Computed values

## 2H-molybdenum(IV) sulfide(0001) surface (space group P6$_{3}$/mmc)
r2SCAN+rVV10 results
ionisation energy: 5.70 eV
experimental value: MoS2 (2H monolayer, P63/mmc): ionisation energy 6.02 eV (monolayer, UPS)

## monoclinic ThHfO$_{4}$(11$\bar{1}$) surface (space group P2/c)
r2SCAN+rVV10 results
ionisation energy: 6.58 eV

## lithium fluoride(100) surface
r2SCAN+rVV10 results
ionisation energy: 8.09 eV
experimental value: LiF (Fm-3m): ionisation energy 12.3 eV (approximate; called work function, vacuum level to valence band top)

## orthorhombic vanadia(001) surface (space group Pmmn)
r2SCAN results
ionisation energy: 9.08 eV

## triclinic Pa$_{2}$SnO$_{6}$(001) surface (space group P$\bar{1}$)
r2SCAN results
ionisation energy: 5.41 eV

## cubic TlInCl$_{2}$(210) surface (space group Fm$\bar{3}$m)
r2SCAN+rVV10 results
ionisation energy: 5.42 eV

## tetragonal AgCuI$_{2}$(110) surface (space group I$\bar{4}$2d)
r2SCAN results
ionisation energy: 5.47 eV

## rhombohedral CsScO$_{2}$(0001) surface (space group R$\bar{3}$m)
r2SCAN+rVV10 results
ionisation energy: 1.97 eV

## orthorhombic samarium monoaluminate(121) surface (space group Pnma)
r2SCAN results
remark: 4f levels left out
ionisation energy: 6.68 eV

## tetragonal Li$_{2}$CdSnSe$_{4}$(001) surface (space group I$\bar{4}$2m)
r2SCAN+rVV10 results
ionisation energy: 5.10 eV

## tetragonal ordered Mg$_{0.5}$Zn$_{0.5}$O(001) surface (space group I4$_{1}$/amd)
r2SCAN results
ionisation energy: 4.59 eV

## triclinic cupric selenate(001) surface (space group P$\bar{1}$)
r2SCAN+U+rVV10 results
ionisation energy: 8.24 eV

## orthorhombic Si$_{4}$ON$_{4}$H$_{2}$(100) surface (space group Cmc2$_{1}$)
r2SCAN+D4 results
ionisation energy: 6.85 eV

## orthorhombic silicon monoselenide(010) surface (space group Cmc2$_{1}$)
r2SCAN+rVV10 results
ionisation energy: 4.95 eV

## Sb2Te3 (space group P-3c1), (0001) surface
r2SCAN+rVV10 results
ionisation energy: 4.98 eV

## orthorhombic zinc germanium dinitride(010) surface (space group Pca2$_{1}$)
r2SCAN results
ionisation energy: 6.11 eV